hexagonal CrSe in P6₃/mmc; DFT-PBEsol; unit cell dimension a 3.668 Å; c 5.809 Å; volumetric mass density 6.425 g/cm^3; nearest-neighbor distance averaged over all atoms 2.568 Å; avg. distance from Cr to its 6 NNs 2.568 Å; vs measured: a = 3.68, c = 6.02 Å (NiAs type, given for 50-53.5 at% Se), density 6.1 g/cm³ (hexagonal, 298 K)
B5N4P in I-4, +2.4% uniaxial strain along [001]; DFT (r2SCAN); unit cell dimension a 6.024 Å; c 3.915 Å; volumetric mass density 3.297 g/cm^3; nearest-neighbor distance averaged over all atoms 1.623 Å; shortest B–X distance (X in the first shell) 1.594 Å; longest B bond length in the first coordination shell 1.848 Å
monoclinic ZrS₃ in P2₁/m, [100] axis strained uniaxially by -1%; HSE06+D3; unit cell dimension a 5.072 Å; cell length b 3.625 Å; c 9.176 Å; volumetric mass density 3.714 g/cm^3; nearest-neighbor distance averaged over all atoms 2.322 Å; shortest Zr–X distance (X in the first shell) 2.597 Å; vs measured: ZrS3 (P21/m): a = 5.124, b = 3.624, c = 8.98 Å (diffraction, on the paper's own axes); unstrained ZrS3 (P21/m): density 3.82 g/cm³
monoclinic InSb₃Se₃Te₃ in Pm; r²SCAN+rVV10; unit cell dimension a 7.172 Å; cell length b 4.150 Å; c 10.21 Å; volumetric mass density 6.148 g/cm^3; nearest-neighbor distance averaged over all atoms 2.839 Å; conventional-cell β 102.2 deg